Calculated properties

PET-MAD-S 1.6 (machine-learned potential) run on Mo2O3 (R-3c), uniaxial strain ε = +0.5% along [11-20] finished: lowest zone-centre optic mode frequency (negative when imaginary) = 197.7 cm⁻¹
HSE06 run on InAl3Sb4 (I4/mmm) finished: mean density of states in a window of roughly ±0.2 eV centred on EF = 0.505 states/eV per atom
optB88-vdW run on ZrWS4 (P2/m) finished: mean density of states in a window of roughly ±0.2 eV centred on EF = 0.547 states/eV per atom
rVV10 run on Nb2SO3 (Pm) finished: mean density of states in a window of roughly ±0.4 eV centred on EF = 0.521 states/eV per atom, highest Γ-point phonon frequency of the simulation cell = 647.8 cm⁻¹
PBEsol run on CsAu3Te2 (P-3m1) (remark: without LO-TO splitting) finished: ω_max(Γ) = 202 cm⁻¹
PBEsol run on wurtzite GaN (P63mc) finished: average volume per atom = 11.4 A^3/atom [lab value: volume 11.52 Å³/atom (diffraction)]
SCAN+rVV10 run on yavapaiite-type BaGeP2O8 finished: average volume per atom = 12.8 A^3/atom [lab value: volume 12.95 Å³/atom (293 K, diffraction)]
PBEsol run on RbScS2 (P6_3/mmc) finished: static dielectric constant = 14.2
PET-OMAD-S (machine-learned potential) run on Li3Lu2ScPt3Ge3 (Imm2) finished: E_form = -0.86 eV atom⁻¹
HSE06 run on Ga3BP4 (Pmm2) finished: E_form = -0.38 eV atom⁻¹
PBEsol run on Zn2SiO4 (I-42m) finished: hole effective mass (harmonic mean over directions) = 1.743 m_e, Voigt–Reuss–Hill shear modulus = 34.95 GPa, polycrystalline Young's modulus (Hill) = 94.66 GPa, C11 = 138.6 GPa, C12 = 88.25 GPa
PBEsol run on RuSbS (P2_1/c) finished: average volume per atom = 18.1 A^3/atom
evGW@r²SCAN run on AgGa2PSe2 (I-4m2) finished: theoretical minimum direct energy gap = 1.496 eV
r²SCAN+D3(BJ) run on Zr2PtS6 (P-3m1), uniaxial strain ε = +2% along [1-100] finished: lowest zone-centre optic mode frequency (negative when imaginary) = 26.78 cm⁻¹
HISS run on CuBC4N4 (P-43m), +2.4% biaxial strain in (111), no Poisson relaxation finished: theoretical minimum direct energy gap = 5.544 eV
PET-OMAD-S (machine-learned potential) run on TlHfS2Cl (P2_1/m), uniaxial strain ε = +1.5% along [010] finished: E(ε) − E(0) = 1.356 meV/atom, uniaxial stress σ (positive in tension) = 1.109 GPa
HISS run on inverse Heusler Fe2CoSi (F-43m) (remark: doubtful: the run may have ended in a false, metastable or unconverged electronic or spin state; without LO-TO splitting) finished: ω_max(Γ) = 306 cm⁻¹
LDA run on Y4Ir3Pd (P4/mmm) finished: average volume per atom = 19.2 A^3/atom
PBEsol run on KAgSe (P4/nmm), [001], [110] shear strain component = +5.4% finished: theoretical bandgap = 0.38 eV
HSE06 run on Zr2NbVN4 (P3m1) (remark: doubtful: it includes the strain energy of another functional's geometry) finished: E_form = -1.38 eV atom⁻¹
r2SCAN run on CsAuZnTe2 (Cmme) finished: E_form = -0.71 eV atom⁻¹
SevenNet-0 (machine-learned potential) run on TiPdIrAu (I-4m2), keeping the TiPdNiAu lattice finished: lowest zone-centre optic mode frequency (negative when imaginary) = 105.1 cm⁻¹
PBEsol run on TiNbAu (P4/nmm), P = 16 GPa finished: average volume per atom = 15.5 A^3/atom
PET-OMAD-S (machine-learned potential) run on BaAg2GeSi (Fmm2) finished: highest Γ-point phonon frequency of the simulation cell = 287.2 cm⁻¹
r2SCAN run on Mg2Cu2Al (Immm), keeping the Mg2Pd2Al lattice finished: mean density of states in a window of roughly ±0.2 eV centred on EF = 0.280 states/eV per atom, direction-averaged Drude plasma frequency = 6.724 eV, ⟨ρλ⟩ (orientational average) = 11.53 10⁻¹⁶ Ω m²
r²SCAN+D3(BJ)-ATM run on VRhZn (P4/nmm) (remark: doubtful: the average over energy may be far from the value at the Fermi level itself, and can even change the other way) finished: mean density of states in a window of roughly ±0.2 eV centred on EF = 0.631 states/eV per atom
MACE-MPA-0+D3(BJ) (machine-learned potential) run on Al4SiGe3P4 (Cm) finished: average volume per atom = 20.9 A^3/atom
GFN1-xTB (tight binding) run on InGaN2 (P3m1), uniaxial strain ε = -1% along [0001] finished: average volume per atom = 14.9 A^3/atom
HSE06 run on Nb4B2SnTe (P-6m2) finished: incompressibility = 165 GPa
GFN1-xTB (tight binding) run on InAl2P2As (I-4m2) finished: C44 = 37.65 GPa, polycrystalline Poisson's ratio ν (Hill average) = 0.323, estimated Vickers hardness (empirical correlation) = 4.142 GPa, polycrystalline longitudinal elastic wave velocity vl = 5.330 km/s, S-wave velocity of the polycrystalline material = 2.724 km/s, elastic Debye temperature θD = 320.0 K
PBEsol run on BaS3 (P-421m) finished: theoretical minimum direct energy gap = 1.336 eV [lab value: BaS3 (P-421m): optical gap 2.6 eV (give or take 0.1, at room temperature, from a Tauc plot of transmittance, on a polycrystalline film)]
PBEsol+SOC run on La2Mn2O3Te2 (I4/mmm) finished: net spin moment = 0.00 μB/atom